First-principles data

compound, space group, case, measured, method, volume per atom [A^3/atom]
InSiCN, #156, -, -, DFT-LDA, 12.2
A15 Nb3Ge, Pm-3n, +3% uniaxial strain along [001], unstrained Nb3Ge (Pm-3n): volume = 17.25 Å³/atom (diffraction), r2SCAN meta-GGA, 17.2
Cd3ZnSTe3, #156, -, -, HISS+SOC, 30.6
SrPdAl3, #107, -, -, HISS, 20.8
Pt3S2Se4, Cm, -, -, r2SCAN+D3(BJ), 20.2
NiPtAl2, #123, -0.8% [001] uniaxial strain, -, rVV10, 13.7
rock-salt InTe, -, -, volume = 29.22 Å³/atom (diffraction), SCAN, 30.0
TaMo4, #87, (001) in-plane biaxial strain of +2.4%, -, CHGNet 0.3.0 (machine-learned potential), 16.5